Calculated properties

We ran DFT-HSE06 on RbH₂Br₂Cl [Imm2, orthorhombic] and found that its calculated band gap E_g is 6.5 eV. When ZrPbS₂ [P6₃/mmc, hexagonal] is calculated with DFT-r2SCAN, the net magnetic moment μ is 0.0 μB/atom. When MgSrSi [Pnma, orthorhombic] (gap: HSE06, wavelength: 589, thickness: 500) is calculated with r2SCAN with independent particles and HSE06's gap, the ε_∞ (IPA) is 15.77. When YAl₂ (yttrium dialuminide) [P6₃/mmc, hexagonal] is calculated with DFT-r2SCAN, the formation energy from the elements is -0.6 eV/atom. Experimentally, YAl2 (Fd-3m) has a formation enthalpy of -0.523 eV/atom (298 K). We ran DFT-r2SCAN on Ni₂YLiAs₂ [P3̄m1, trigonal] and found that its formation energy from the elements is -0.9 eV/atom. When Be₅Pd [P6₃mc, hexagonal] is calculated with DFT-r2SCAN, the formation energy from the elements is -0.3 eV/atom. We ran DFT-HSE06 on CsLiZrTe3 [Cmcm] and found that its calculated band gap E_g is 0.8 eV. When HgWO₄ (mercury(II) tungstate) [I4₁/a, tetragonal] is calculated with r2SCAN+rVV10, the mass density is 9.67 g/cm3, the decomposition energy (negative if stable) is 45 meV/atom and the cohesive energy is 5.12 eV/atom. In the lab, HgWO4 (monoclinic, C2/c) shows a density of 9.212 g/cm³. We ran r2SCAN+rVV10 on (H3O)ReO4 [P41] and found that its formation energy from the elements is -1.4 eV/atom. When SnZr₃ [Pm3̄m, cubic] is calculated with PBEsol, harmonic, the lowest non-acoustic phonon frequency at Γ using the PBEsol functional (negative values denote imaginary modes) is 149 1/cm, the highest zone-centre vibrational frequency in PBEsol neglecting LO–TO splitting is 187 1/cm, the minimum phonon wavenumber over wave vectors that double the unit cell (DFT-PBEsol, negative when imaginary) is 58 1/cm, the PBEsol minimum phonon frequency ω_min (negative if imaginary, otherwise set to 0) is -11 1/cm and the ω_max (PBEsol phonons) is 206 1/cm. We ran r2SCAN, of the electrons alone on BiPb₂BrCl₆ [Immm, orthorhombic] and found that its birefringence δ is 0.060 and its refr. index is 2.368. We ran DFT-r2SCAN on KLi3Bi2 [P63/mmc] and found that its net magnetic moment μ is 0.0 μB/atom. We ran DFT-r2SCAN on CuCa₂N₂ [I4/mmm, tetragonal] (remark: the magnetic order is undecided) and found that its net magnetic moment μ is 0.2 μB/atom. When CrPS₄ (chromium thiophosphate) [C2/m, monoclinic] is calculated with r2SCAN+rVV10, the net magnetic moment μ is 0.0 μB/atom. When RhCsSeS [R3m, rhombohedral] is calculated with r2SCAN+rVV10, the formation energy from the elements is -0.9 eV/atom. We ran r2SCAN+rVV10 on TlO₂H [R3m, rhombohedral] and found that its calculated direct band gap is 0.75 eV. When Zr2ZnN [Cmcm] is calculated with DFT-PBEsol, the ξ_0 (clean limit) is 63 nm, the λ × mean-squared phonon energy is 464 meV², the superconducting gap anisotropy on the Fermi surface is 54 %, the London penetration depth λ_L in the clean limit is 84 nm and the logarithmically averaged phonon energy ħω_log is 16.6 meV. When ScCdRbTe₃ [Cmcm, orthorhombic] is calculated with r2SCAN with spin-orbit coupling, the VB-edge spin splitting Δ_v from r2SCAN is 0.000 meV, the Rashba parameter at the VBM (r2SCAN) is 0.00 eV Å, the CBM spin splitting (r2SCAN) is 0.000 meV, the Rashba parameter at the conduction band minimum (r2SCAN) is 0.00 eV Å and the valley splitting energy at the top of the valence band with the r2SCAN meta-GGA is 0.000 meV. We ran DFT-HSE06 on SnNa₂TeO₆ [R3̄, rhombohedral] and found that its volume per atom is 11 Å^3/atom. As measured, SnNa2TeO6 (P21/c) has a volume of 11.35 Å³/atom (diffraction). We ran DFT-r2SCAN on TiMgLi₂O₃ [R3m, rhombohedral] and found that its net magnetic moment μ is 0.0 μB/atom. When KMnSb [P4/nmm] is calculated with r2SCAN+rVV10, the vertical energy spacing from the valence band edge to the next band below is 0.00 eV, the smallest splitting between the lowest and next conduction bands near the conduction band minimum is 0.00 eV and the minimum splitting between the top two valence bands near the VBM is 0.00 eV. When La₄PbI₅ [C2/m, monoclinic] is calculated with r2SCAN+rVV10, the net magnetic moment μ is 0.0 μB/atom. When LaSr₂SbO₆ [P2₁/c, monoclinic] is calculated with DFT-r2SCAN, the r2SCAN-BTE orientationally averaged lattice thermal conductivity at 300 K in the isotopically pure limit is 2.26 W/(m·K) and the fractional four-phonon contribution to the inverse lifetime of heat-carrying phonons at 300 K from Boltzmann transport theory at the r2SCAN level is 13 %. We ran DFT-r2SCAN on LiSnSb [F-43m] (wavelength: 210, thickness: 10) and found that its CIELAB b* is 1, its chroma √(a*² + b*²) is 1, its solar absorptance of a flat surface is 13 %, its daylight transmission through a film of thickness 10 nm is 20 % and its width of the hyperbolic energy window is 0.00 eV.